Compound	Space group	System	Method	Remark	Result	experiment
YCo2BGe	I4mm	-	MS2	doubtful: it includes the strain energy of another functional's geometry	E<sub>form</sub> -0.54 eV/atom	-
Au3 Pt1	C2/m	biaxially strained by -2.4% in the (001) plane	DFT-LDA	-	N(E) within ~0.2 eV of E<sub>F</sub> 0.396 states/eV per atom; mean carrier speed at the Fermi energy 7.850 10⁵ m/s	-
Al2 N2 Zr1	R-3m	-	PET-OMAD-S (machine-learned potential)	doubtful: it includes the strain energy of another functional's geometry	E<sub>form</sub> -1.15 eV/atom	-
Cu1 O1	P4<sub>2</sub>/mmc	under uniaxial strain of +2.4% in the [001] direction	r2SCAN meta-GGA	-	ρ<sub>ph</sub>(300 K) in the ab plane 48.32 uOhm cm; phonon-limited resistivity along the c axis at 300 K 22.19 uOhm cm; λ<sub>e</sub>-ph 0.439; electronic mean free path at T = 300 K 3.601 nm	-
ScHfZnGa	P4mm	-	DFT (PBEsol)	-	N(E) within ~0.2 eV of E<sub>F</sub> 0.355 states/eV per atom; mean carrier speed at the Fermi energy 2.749 10⁵ m/s; G<sub>H</sub> 42.52 GPa; modulus of elasticity (Hill average) 112.3 GPa; elastic tensor component C<sub>11</sub> 126.5 GPa; elastic tensor component C<sub>12</sub> 92.45 GPa	-
ordered Mg<sub>1.5</sub>Zn<sub>0.5</sub>TiO<sub>4</sub>	R-3m	-	DFT (PBEsol)	-	E<sub>form</sub> -2.75 eV/atom	-
Ag1 Cl3 Na2	Immm	biaxially strained by +2% in the (001) plane	PBEsol+D3(BJ)	-	V/N 20.6 Å3/atom	-
As1 Zr2	P-62m	in the Ti<sub>2</sub>As lattice	BEEF-vdW	doubtful: the average over energy may be far from the value at the Fermi level itself, and can even change the other way	N(E) within ~0.2 eV of E<sub>F</sub> 0.677 states/eV per atom	-
Bi2Se3	P21/m	-1.5% biaxial strain in the (100) plane	DFT (PBEsol)	without LO-TO splitting	maximum zone-center phonon frequency (no LO-TO splitting) 176 cm-1	Bi2Se3 (R-3m): highest zone-centre phonon 178 cm⁻¹ (at 4 K, by Raman scattering, on a single crystal)
Si	C2/m	under uniaxial strain of +2% in the [100] direction	PET-OMat-S (machine-learned potential)	-	V/N 21.5 Å3/atom	unstrained Si (Fd-3m): volume 20.02 Å³/atom (298 K, diffraction)
HfZr2Rh6Ga3	Immm	at 5 GPa	r2SCAN meta-GGA	-	V/N 15.1 Å3/atom	-
Zn2HgSTe2	Imm2	on the lattice of Cd2HgSTe2	HSE06 hybrid DFT	-	calculated E<sub>g</sub> (direct) 0.718 eV	-